First-principles data

Q: What does GGA-PBEsol give for a (0 1 0) slab of K5AuCl4 in C2/m (4.4 Å film)?
A: The ionization potential is 5.12 eV.

Task: estimate the rVV10 result for a freestanding sheet of scandium bromide in R-3 (4 layers).
Answer: ionization potential 7.20 eV

Task: estimate the r²SCAN result for the (100) surface of Pr2O2Te in I4/mmm (4.0 Å film).
Answer: ionization potential 3.83 eV

Q: What does DFT-LDA give for a sheet of GeS in P63mc (3 layers) (remark: doubtful)?
A: The ionization potential is 5.52 eV.
When GeS (orthorhombic (GeS-type, Pnma)) is measured, the ionisation energy is 5.7 eV (photoemission).

Q: What does r²SCAN give for a (0 1 0) slab of Ta3O7F in Cmmm (16.0 Å film)?
A: The ionization potential is 5.83 eV.

Q: What does HISS+SOC give for a (0 0 1) slab of β-rubidium silanide (13.2 Å film)?
A: The ionization potential is 4.98 eV.

Q: What does HSEsol+SOC give for the (010) surface of Cs2OsO2F4 in C2/m (9.5 Å film)?
A: The ionization potential is 6.28 eV.

Q: What does GGA-PBEsol give for the (10-11) surface of ilmenite-type ZnSnO3 in R-3 (13.1 Å film)?
A: The ionization potential is 6.79 eV.